First-principles data

Formula & Symmetry & System & Method & Remark & Result & measured \\
\hline
CuTe (copper(II) telluride) & - & 2D sheet, isotropic in-plane strain of +4.5% & PBE & - & lowest optical phonon frequency at Γ (imaginary shown as negative) 67.30 1/cm & - \\
CaLaAg$_4$Ge$_4$ & C2/m & - & PET-OMAD-S (machine-learned potential) & - & bulk modulus 79 GPa & - \\
InF$_3$ (indium(III) fluoride) & Pm$\bar{3}$m & - & PBEsol & - & average volume per atom 17.6 Å³/atom & InF3 (R-3c): volume = 15.19 Å³/atom (diffraction) \\
Li$_2$AuAgSn$_2$ & P$\bar{6}$m2 & (0001) biaxial strain, ε = +2% & LDA & - & out-of-plane strain ε$_⊥$ for the (0001) orientation -1.331 % & - \\
wurtzite indium(III) antimonide & - & -1.5% axial strain in the [1$\bar{1}$00] direction & PBEsol & doubtful: differences from other cells or methods may come from unequal k-meshes, smearings or other settings & lowest optical phonon frequency at Γ (imaginary shown as negative) 27.71 1/cm & - \\
Ba$_2$PbSnO$_6$ & P4/mmm & +1.5% axial strain in the [100] direction & PBE & doubtful & density of states within about 0.2 eV of the Fermi energy 0.063 states/eV per atom & - \\
Sn3SeTe2 & C2/m & - & PET-OMat-S (machine-learned potential) & - & average volume per atom 31.1 Å³/atom & - \\
Sc2InN3 & P-3m1 & at 1.5 GPa & PBE & without LO-TO splitting & highest Γ-point phonon frequency 607 1/cm & - \\
TiTa$_2$NbRu$_4$ & Cmmm & - & PET-OMAD-S (machine-learned potential) & - & lowest optical phonon frequency at Γ (imaginary shown as negative) 44.22 1/cm & - \\
InGaPAs & R3m & +1.5% axial strain in the [0001] direction & PET-OMat-S (machine-learned potential) & without LO-TO splitting & highest Γ-point phonon frequency 297 1/cm & - \\
Hf$_2$Nb$_2$C$_3$N & R3m & - & LDA & - & density of states within about 0.2 eV of the Fermi energy 0.333 states/eV per atom & - \\
HfV$_2$H$_4$ & I4$_1$/a & (001) biaxial strain, ε = -0.5% & PBE & - & calculated bandgap 0.00 eV & - \\
CuAlTi$_2$O$_6$ & R3 & - & PBE & - & lattice parameter a 5.054 Å; unit-cell parameter c 13.63 Å; crystal density 4.664 g/cm3; mean distance to the closest neighbouring atom 1.909 Å; minimum first-shell distance around Al 1.910 Å; largest Al–ligand distance in the first coordination shell 1.991 Å & - \\
Sn$_3$N$_4$ (tin(IV) nitride) & I$\bar{4}$3d & - & MACE-MPA-0 (machine-learned potential) & - & bulk modulus 111 GPa & Sn3N4 (γ, spinel, Fd-3m): bulk modulus = 149 GPa (equation of state) \\
AsI$_3$ (arsenic(III) iodide) & R$\bar{3}$ & +0.8% axial strain in the [1$\bar{1}$00] direction & PBEsol+D3(BJ) & doubtful & reciprocal of the direction-averaged inverse hole effective mass 1.230 m₀ & - \\
Ga$_2$AlP$_3$ & P6$_3$mc & - & PET-MAD-S 1.6 (machine-learned potential) & - & average volume per atom 20.4 Å³/atom & - \\
3R-cuprous aluminate & - & (0001) biaxial strain, ε = +0.8% & PBE & doubtful & reciprocal of the direction-averaged inverse hole effective mass 2.595 m₀ & unstrained CuAlO2 (delafossite 3R, R-3m): hole mass = 0.9 m_e (single crystal, in the basal plane, 300 K, ARPES) \\
Si$_5$Ge$_2$Sn$_3$ & R3m & - & PBEsol & - & lattice parameter a 4.080 Å; unit-cell parameter c 50.74 Å; crystal density 4.371 g/cm3; mean distance to the closest neighbouring atom 2.460 Å; minimum first-shell distance around Si 2.353 Å; largest Si–ligand distance in the first coordination shell 2.559 Å & - \\
Ag$_3$As (silver arsenide) & Pmm2 & - & r2SCAN & - & largest As–ligand distance in the first coordination shell 2.998 Å & - \\
InS (indium monosulfide) & P6$_3$/mmc & - & PBE0 & - & calculated direct gap E$_g$,dir 2.341 eV & InS (β, orthorhombic): smallest direct gap = 2.58 eV \\
ZnSiN$_2$ (zinc silicon nitride) & P3m1 & - & GLLB-SC & - & reciprocal of the direction-averaged inverse hole effective mass 0.701 m₀ & - \\
Ga$_5$NSb$_4$ & P4/mmm & - & PBE+D3 & doubtful: it includes the strain energy of another functional's geometry & E$_{form}$ 0.33 eV per atom & - \\
W$_2$IrPt & Pmm2 & - & PBEsol & doubtful: it includes the strain energy of another functional's geometry & E$_{form}$ -0.28 eV per atom & - \\
NbSi$_3$C$_2$Ge$_2$ & P3m1 & - & PBEsol & - & E$_{form}$ 0.33 eV per atom & - \\
VTaSe$_4$ & Cmmm & +1.5% [001] uniaxial strain, lateral dimensions fixed & PBE & - & total magnetic moment per atom 0.29 Bohr magnetons per atom & - \\
Al3PAs2 & P3m1 & - & PBE & - & average volume per atom 22.6 Å³/atom & - \\
YNbO4 & P2/c & +2.4% biaxial strain in the (001) plane, other dimensions held & PET-MAD-S 1.6 (machine-learned potential) & - & strain energy per atom 14.54 meV/atom; average in-plane stress (σ$_{xx}$ + σ$_{yy}$)/2 (tensile > 0) 7.402 GPa & - \\
MnFeCo2Ni4 & Pmm2 & +4.5% shear strain between [010] and [001] & optB86b-vdW & - & total magnetic moment per atom 1.35 Bohr magnetons per atom & - \\
VCo$_2$ & P$\bar{3}$m1 & - & RPBE & - & total magnetic moment per atom 0.53 Bohr magnetons per atom & - \\
MgAgP & Pnma & (001) biaxial strain, ε = +3% & CHGNet 0.3.0+D3(BJ) (machine-learned potential) & - & lowest optical phonon frequency at Γ (imaginary shown as negative) -40.07 1/cm & - \\
B2 ScPt & Pm$\bar{3}$m & - & PBE & - & single-crystal elastic constant C44 52.88 GPa; Voigt-Reuss-Hill Poisson ratio ν$_{VRH}$ 0.362; longitudinal acoustic velocity (polycrystalline average) 4.185 km s⁻¹; transverse acoustic velocity v$_T$ in polycrystalline form 1.944 km s⁻¹; Debye characteristic temperature from elastic data 248.8 K & Debye temperature = 227 K (CsCl type, calorimetric, extrapolated to 0 K) \\
GeWO5 & I4mm & at 3 GPa & PBEsol & - & lattice parameter a 5.036 Å; unit-cell parameter c 8.681 Å; crystal density 5.075 g/cm3; mean distance to the closest neighbouring atom 1.792 Å; minimum first-shell distance around Ge 1.795 Å; largest Ge–ligand distance in the first coordination shell 1.800 Å & - \\